First-principles data

MoTaS₂Te₂ (space group #156) by r2SCAN+D3(BJ) -> crystallographic density Dx 7.495 g/cm³, average nearest-neighbor distance 2.578 Å, unit cell dimension a 3.392 Å, cell parameter along the c axis 26.52 Å, mean Mo-site bond distance (CN = 6) 2.516 Å
brownmillerite In₂Sr₂O₅, uniaxial strain ε = -0.5% along [010] by SevenNet-0 (machine-learned potential) -> cell volume per atom 16.1 A^3/atom; vs expt.: unstrained In2Sr2O5 (Ima2): volume = 15.46 Å³/atom (diffraction)
LiAuSe (space group Cmcm) by LDA (remark: doubtful: it relaxed to a cell whose proportions differ from the given one's by over 8%) -> effective mass of electrons 0.32 mₑ
Rh₆NbTa (space group #123), under biaxial strain of -1.5% in the (001) plane by r2SCAN -> reflectivity R(λ = 589 nm) 63.45 %, refractive index at 589 nm 5.069, 589 nm extinction coefficient 4.317, refractive index at 193 nm 0.880, 193 nm extinction coefficient 2.442
MnPd (space group #123) by PBEsol (remark: doubtful: the run may have ended in a false, metastable or unconverged electronic or spin state) -> formation energy -0.18 eV per atom
orthorhombic palladium monosilicide, external pressure of 1.5 GPa by r2SCAN -> electronic density of states near the Fermi level (within about 0.2 eV) 0.232 states/eV per atom
GeCl3F3Si (space group C2/m), at 3 GPa by HSE06+D3 -> longest Si bond length in the first coordination shell 1.998 Å, ΔV/V0 -20.01 %
Cd₂SrAs₂ (space group #164), uniaxial strain ε = +1.6% along [0001] by PBEsol+D3 -> frequency of the lowest Γ-point optical mode (negative values denote imaginary frequencies) 58.57 cm-1
L12 ZrIr3 (space group Pm-3m) by PBEsol -> cell volume per atom 15.2 A^3/atom; vs expt.: volume = 15.29 Å³/atom (diffraction)
Cu4Ni (space group I4/mmm) by r2SCAN -> electronic density of states near the Fermi level (within about 0.2 eV) 0.489 states/eV per atom
In₄Fe₄Co₄Zr₃Hf (space group #215) by r2SCAN -> crystallographic density Dx 9.524 g/cm³, average nearest-neighbor distance 2.681 Å, unit cell dimension a 6.205 Å, mean Fe-site bond distance (CN = 8) 2.687 Å
α-tin monoselenide, strained +1.12% in shear between [010] and [001] by OFR2 -> direction-averaged hole mass mh (harmonic mean) 0.318 mₑ; vs expt.: unstrained SnSe (orthorhombic, distorted NaCl, Pnma): hole mass = 0.15 m_e
CuIn₄O₇ (space group #12) by r2SCAN+rVV10 -> electronic density of states near the Fermi level (within about 0.4 eV) 0.079 states/eV per atom
paratellurite (tellurium dioxide) by PET-OMat-S (machine-learned potential) -> cell volume per atom 15.8 A^3/atom; vs expt.: volume = 14.66 Å³/atom (diffraction)
Cu₂Al₅Ru (space group #187) by PET-OMat-S (machine-learned potential) (remark: without LO-TO splitting) -> maximum zone-center phonon frequency (no LO-TO splitting) 297 cm-1
zincblende magnesium selenide (space group #216), strained +2.25% in shear between [001] and [110] by PBEsol -> effective mass of electrons 0.18 mₑ